Computed values

Formula  Space group  System  Theory  Remark  ω_max(Γ) [cm-1]  measured
ordered Hg₀.₅Cd₀.₂₅Zn₀.₂₅Te  I4̄, #82  -  DFT-LDA  without LO-TO splitting  184  -
Al₃TaTi₂  P2/m, #10  -  GGA-PBEsol  without LO-TO splitting  331  -
Ba2TiSnO6  Fm-3m  -  HSE06 hybrid DFT  without LO-TO splitting  774  -
α-SeO₂  -  -3% biaxial strain in the (001) plane, other dimensions held  MACE-MPA-0+D3(BJ) (machine-learned potential)  without LO-TO splitting  858  -
C11b Cr2Al  I4/mmm  -2% uniaxial strain along [100]  HSE06 hybrid DFT  without LO-TO splitting  443  -
ZnInAlSe3Te  P1  -  r2SCAN meta-GGA  without LO-TO splitting  352  -
ZnAlV₆  Pm3̄, #200  -  MACE-MPA-0 (machine-learned potential)  without LO-TO splitting  278  -
PdF2-type MgF₂  -  at 2 GPa  GGA-PBEsol  without LO-TO splitting  470  MgF2 (P42/mnm) at ambient pressure: highest zone-centre phonon 515 cm⁻¹ (polarized Raman scattering at room temperature)
Zr3MoRu2  P4/mmm  -  GGA-PBEsol  without LO-TO splitting  262  -
In₂Rh₂LaB  P4/mmm, #123  -  PET-OMat-S (machine-learned potential)  without LO-TO splitting  413  -
In₂TeSSe  Cc, #9  -  SevenNet-l3i5 (machine-learned potential)  without LO-TO splitting  289  -
L12 Ir₃Nb  -  +2.25% biaxial strain in the (001) plane, other dimensions held  HSE06 hybrid DFT  doubtful: differences from other cells or methods may come from unequal k-meshes, smearings or other settings; without LO-TO splitting  167  -
ZnFr₄As₂  R3̄m, #166  -  HISS+SOC  without LO-TO splitting  325  -
CoVSi  F4̄3m, #216  +2.4% biaxial strain in the (001) plane  GGA-PBEsol  without LO-TO splitting  376  -
hexagonal CdS  -  -  GGA-PBEsol  without LO-TO splitting  295  CdS (F-43m): highest zone-centre phonon 246 cm⁻¹ (film, 4.1 nm, 100 K, in situ resonant Raman)
Bi₂OS₂  P4/nmm, #129  +1.5% biaxial strain in the (110) plane  HSE06+D3  without LO-TO splitting  490  -